Simulation summary

crystal & symmetry & case & expt. & theory & remark & result \\
\hline
LaPdZn & P31m & Hf substituting for La, 1 in 9 & - & DFT-r2SCAN & - & density of states within about 0.4 eV of the Fermi energy 0.652 states/eV per atom \\
yttrium indium oxide (YInO3) & P6_3cm & cadmium-on-yttrium substitution (Cd_Y) (site 2 of 2), on 1 of 6 sublattice sites & undoped YInO3 (P63cm): band gap 3.8 eV (powder, diffuse reflectance edge) & DFT-r2SCAN & - & theoretical largest gap near EF 2.245 eV; theoretical occupied-unoccupied gap 0.000 eV \\
Heusler FeCo2Ge & Fm-3m & aluminum-on-iron substitution (Al_Fe), on 1 of 8 sublattice sites & - & SevenNet-0 (machine-learned potential) & - & energy of substitution -0.75 eV \\
Ti3HfCN3 & Pm-3m & - & - & DFT-HSE06 & - & density of states within about 0.4 eV of the Fermi energy 0.310 states/eV per atom \\
Ni5Ge3 & P6_3/mcm & aluminum-on-germanium substitution (Al_Ge), on 1 of 12 sublattice sites & - & DFT-HSE06 & - & density of states within about 0.4 eV of the Fermi energy 0.260 states/eV per atom \\
SrY2Al9 & R-3m & Zr substituting for Sr, 1 in 4 & - & DFT-r2SCAN & - & unit cell dimension a 5.619 Å; length of lattice vector c 26.38 Å; doped-site bond distance d_avg, averaged over the 20 nearest neighbours 3.471 Å; relative change in volume per atom -1.104 % \\
MgCu3Zn9 & P-1 & neutral zinc-site vacancy (V_Zn) (12-fold site), 26-atom supercell, referenced to the pure elements & - & r²SCAN+D3(BJ) & - & defect formation energy 0.76 eV \\
IrPd3 & I4/mmm & neutral oxygen interstitial (O_i), iridium-rich, 32 atoms/cell & - & SevenNet-0 (machine-learned potential) & - & defect formation energy 0.74 eV \\
Pb7S3SeTe3 & Cm & lithium-on-lead substitution (Li_Pb) (site 4 of 7), on 1 of 21 sublattice sites & - & DFT-HSE06 & - & theoretical largest gap near EF 0.802 eV; theoretical occupied-unoccupied gap 0.000 eV \\
W2S3Te & P2/m & sheet, 1 layer & - & HSE06+D3 & - & theoretical minimum direct energy gap 2.168 eV; reciprocal of the direction-averaged inverse hole effective mass 0.442 m_0 \\
CoCu4 & R-3m & (0001) surface, 10.3 Å film & - & MEAM (force field) & - & surface energy 1.18 J/m2 \\
CaRu2C2 & I4/mmm & (100) surface, 5.7 Å thick film & - & DFT-PBEsol & - & surface energy 1.72 J/m2 \\
RbMg4Sb3 & P4/mmm & neutral antimony-site vacancy (V_Sb) (4-fold site), 32 atoms/cell & - & HISS & - & theoretical occupied-unoccupied gap 0.000 eV; maximum atom-resolved spin moment 0.083 μ_B \\
Mg2Sc2Ag3 & R-3m & (0001) surface, 21.3 Å thick film & - & r²SCAN+SOC & - & density of states within about 0.2 eV of the Fermi energy 0.608 states/eV per atom \\
In2Al3PAs4 & R3m & magnesium-on-indium substitution (Mg_In) (site 2 of 2), on 1 of 8 sublattice sites & - & DFT-r2SCAN & - & energy of substitution -0.08 eV \\
HfTi11N16 & Pm & - & - & GW (G0W0 from r²SCAN) & - & theoretical E_gap 0.97 eV \\
CaHSBr & P6_3mc & (11-20) surface, 6.5 Å thick film & - & DFT-HSE06 & - & slab thickness between the outermost nuclei 4.503 Å; min. internuclear distance 1.343 Å \\
PtPd3Al3Ge & R3 & - & - & DFT-r2SCAN & - & unit cell dimension a 6.934 Å; length of lattice vector c 8.412 Å \\
MgLa2Cu4Si3 & P-4m2 & calcium-on-magnesium substitution (Ca_Mg), on 1 of 4 sublattice sites & - & DFT-PBEsol & - & energy of substitution 0.72 eV \\
In6Ga2As5Sb3 & Pm & tellurium-on-arsenic substitution (Te_As) (site 3 of 5), on 1 of 10 sublattice sites & - & MACE-MPA-0 (machine-learned potential) & - & energy of substitution -0.03 eV \\
V3Mn2Al2 & R-3m & - & - & PET-OMat-S (machine-learned potential) & - & elastic stiffness c44 71.36 GPa; isotropic Poisson ratio (VRH) 0.274; longitudinal sound speed in the polycrystalline material 6.837 km/s; polycrystalline transverse sound velocity 3.816 km/s; Debye temperature ΘD from the average sound velocity 538.5 K \\
Mg2In3MnS8 & R-3m & neutral magnesium-site vacancy (V_Mg), 28-atom supercell, referenced to the pure elements & - & DFT-r2SCAN & - & defect formation energy 4.41 eV \\
Nb3VGa2C2 & P3m1 & - & - & mBEEF & - & density of states within about 0.2 eV of the Fermi energy 0.481 states/eV per atom \\
MnSb4Se7 & C2/m & sulfur-on-selenium substitution (S_Se) (next to 1 Mn and 3 Sb), on 1 of 21 sublattice sites & - & DFT-PBEsol & not the ground state & total magnetization of the cell 15 μ_B; maximum atom-resolved spin moment 4.205 μ_B \\